DFT results

CoV (Pm-3m) by PBEsol+DMFT -> theoretical VBM–CBM gap 0.00 eV
TlAu3O6 (C2/m), sheet, 1 layer by r²SCAN+D3(BJ) -> E_vac − E_CBM 4.78 eV
CoF4Rb2(001) surface (I4/mmm), slab thickness = 6.8 Å by r²SCAN -> surface energy 0.16 J/m2
Hf3Se8Ta, neutral antisite Ta on the Hf sublattice (site 2 of 2) in a sheet, supercell size: 36 atoms by r²SCAN -> DOS near EF (about ±0.4 eV) 0.270 states/eV per atom
β′-NbRu by optPBE-vdW -> V/N 16.1 Å^3/atom [experiment: volume = 15.88 Å³/atom (diffraction)]
MoP3TaW (P-6m2), Nb dopant on a Ta site (site 1 of 2), 1-in-6 replacement by HSE -> DOS near EF (about ±0.4 eV) 0.355 states/eV per atom
Cd8Mg2SSeTe8 (P1) by HSE -> average bond length from Se to its 4 closest atoms 2.671 Å
CoFeNi4(110) surface (Pmm2), slab thickness = 8.0 Å by r²SCAN -> DOS near EF (about ±0.2 eV) 0.866 states/eV per atom, spin polarisation of the electronic states near the Fermi level -65.89 %, largest local spin magnetic moment μ_spin 3.200 μB